Pd(IO3)2 [Pbca]; optB86b-vdW; volume: 14.5 Å³ per atom [expt.: volume = 14.76 Å³/atom (293 K, diffraction)]
dipotassium disilicate [Cc]; optB86b-vdW; calculated bandgap: 4.47 eV
sursassite (Mn<sub>2</sub>Al<sub>3</sub>Si<sub>3</sub>O<sub>14</sub>H<sub>3</sub>); r²SCAN+rVV10; lattice parameter a: 8.611 Å; unit cell dimension b: 5.732 Å; lattice parameter c: 9.651 Å; lattice angle β: 109.06 °
Sr<sub>2</sub>V<sub>3</sub>O<sub>18</sub>Se<sub>5</sub> [Pnma]; revPBE+D3 (remark: in its own antiferromagnetic order); magnetic moment: 0.00 μB/atom
otavite (cadmium(II) carbonate); PBEsol; heat of formation: -1.41 eV per atom [expt.: formation enthalpy = -747 kJ/mol (G0_1, 298 K)]
mixed-valence perovskite AuCsI<sub>3</sub>; PBEsol; heat of formation: -0.71 eV per atom
A15 V3Ir [Pm-3n]; PBE0; lattice parameter a: 4.730 Å [expt.: a = 4.788 Å (experimental value quoted from ICSD 104591)]
α-potassium acid fluoride [I4/mcm]; MS2; calculated bandgap: 7.57 eV
gallium monoarsenide; HSE06; calculated bandgap: 1.27 eV [expt.: band gap = 1.42 eV (zincblende, 300 K, spectroscopic ellipsometry)]
orthorhombic α-cuprous thiocyanate; optB88-vdW; heat of formation: 0.13 eV per atom
orthorhombic perovskite sodium trifluoromanganate; revTPSS (remark: in its own antiferromagnetic order); magnetic moment: 0.00 μB/atom
Ba2TiGe2O8 [Cmm2]; r²SCAN+D3; volume: 15.7 Å³ per atom [expt.: volume = 15.61 Å³/atom (diffraction)]
B2 ZrRu [Pm-3m]; r²SCAN+D4; volume: 17.2 Å³ per atom [expt.: volume = 17.16 Å³/atom (diffraction)]
Cr2GaC [P63/mmc]; vdW-DF2; volume: 12.1 Å³ per atom
AuEuSb [P6<sub>3</sub>/mmc]; BLYP; magnetic moment: 2.33 μB/atom [expt.: saturation moment per atom = 2.273 μB (single crystal, in a saturating field, in the basal plane, Isothermal magnetization at 2 K)]
jamesonite (FePb<sub>4</sub>Sb<sub>6</sub>S<sub>14</sub>); vdW-DF-cx (remark: it relaxed far from the starting structure); spin contribution to the Fe magnetic moment: 0.00 μB
hexagonal perovskite Nb<sub>4</sub>Ba<sub>5</sub>O<sub>15</sub>; MS2; volume: 14.3 Å³ per atom [expt.: volume = 14.28 Å³/atom (298 K, diffraction)]
NbCuCs<sub>2</sub>Se<sub>4</sub> [Fddd]; r2SCAN; volume: 34.5 Å³ per atom [expt.: volume = 33.39 Å³/atom (293 K, diffraction)]
α-Bi2O3 [P21/c]; r²SCAN0; lattice parameter a: 5.805 Å; unit cell dimension b: 8.327 Å; lattice parameter c: 7.515 Å; lattice angle β: 113.24 ° [expt.: a = 5.849, b = 8.164, c = 7.504 Å (alpha, monoclinic, 300 K, synchrotron powder XRD, on the paper's own axes)]
LiI [Fm-3m]; PBEsol; isotropic shear modulus: 14.9 GPa; orientation-averaged Young's modulus: 36.7 GPa; isotropic Poisson ratio ν: 0.229; elastic stiffness coefficient c<sub>11</sub>: 42.3 GPa; elastic stiffness coefficient c<sub>12</sub>: 12.7 GPa; elastic stiffness coefficient c<sub>13</sub>: 12.7 GPa [expt.: shear modulus = 10.89 GPa (rock salt, single crystal, 295 K, Hill average of single-crystal constants, ultrasonic pulse), Young's modulus = 27.45 GPa (NaCl structure, polycrystal, 298 K, Voigt-Reuss-Hill average of single-crystal constants, from single-crystal elastic constants), Poisson's ratio = 0.261 (rock salt, single crystal, 295 K, Hill average of single-crystal constants, ultrasonic pulse), C11 = 28.5 GPa (rock salt, single crystal), C12 = 14 GPa (300 K)]
KOH [P21/c]; HSE06+D3; calculated minimum vertical gap between the valence and conduction bands: 5.84 eV
lanthanum oxysulphate [C2/c]; revTPSS; lattice parameter a: 14.400 Å; unit cell dimension b: 4.286 Å; lattice parameter c: 8.393 Å; lattice angle β: 107.07 ° [expt.: a = 14.362, b = 4.288, c = 8.391 Å (single crystal, single-crystal diffraction, on the paper's own axes)]
Pb<sub>4</sub>V<sub>2</sub>O<sub>21</sub>Se<sub>6</sub> [Fdd2]; LAK; volume: 15.7 Å³ per atom [expt.: volume = 15.07 Å³/atom (296 K, diffraction)]
LaV2Al20 [Fd-3m]; MS2; magnetic moment: 0.00 μB/atom
rock-salt baria; BEEF-vdW, with its ensemble's spread; heat of formation: -2.63 eV per atom [expt.: formation enthalpy = -553.5 kJ/mol]
rock-salt hafnium(III) nitride [Fm-3m]; PBEsol; isotropic shear modulus: 165 GPa; orientation-averaged Young's modulus: 416 GPa; isotropic Poisson ratio ν: 0.258; elastic stiffness coefficient c<sub>11</sub>: 633 GPa; elastic stiffness coefficient c<sub>12</sub>: 113 GPa; elastic stiffness coefficient c<sub>13</sub>: 113 GPa [expt.: shear modulus = 202 GPa (cubic), Young's modulus = 530 GPa (fcc), Poisson's ratio = 0.25 (cubic), C11 = 679 GPa (295 K, neutron scattering), C12 = 119 GPa (295 K, neutron scattering)]
BiO(IO3) [Pca21]; HSE06; heat of formation: -0.65 eV per atom
zinc-blende aluminum monophosphide [F-43m], on the r2SCAN structure; PBEsol (remark: on the structure from r²SCAN, of the electrons alone, at long wavelengths); RI: 2.88; double refraction: 0.000 [expt.: refractive index = 3 (zincblende, 298 K)]
rhombohedral diantimony tritelluride [R-3m]; PBE0; isotropic shear modulus: 10.3 GPa; orientation-averaged Young's modulus: 25.5 GPa; isotropic Poisson ratio ν: 0.236; elastic stiffness coefficient c<sub>11</sub>: 67.1 GPa; elastic stiffness coefficient c<sub>12</sub>: 17.3 GPa; elastic stiffness coefficient c<sub>13</sub>: 6.4 GPa [expt.: shear modulus = 18 GPa (polycrystal, 300 K, resonant ultrasound), Young's modulus = 45 GPa (polycrystal, 300 K, resonant ultrasound)]
B2 AlPd [Pm-3m], on the r2SCAN structure; RPA; heat of formation: -0.89 eV per atom [expt.: AlPd (phase not stated): formation enthalpy = -180 kJ/mol]
RuIn3 [P42/mnm]; revTPSS; volume: 21.9 Å³ per atom
alpha-dilithium oxide; vdW-DF-cx; elastic stiffness coefficient c<sub>33</sub>: 198 GPa; elastic stiffness coefficient c<sub>44</sub>: 57.4 GPa; elastic stiffness coefficient c<sub>66</sub>: 57.4 GPa [expt.: C44 = 59 GPa (300 K, inelastic neutron scattering)]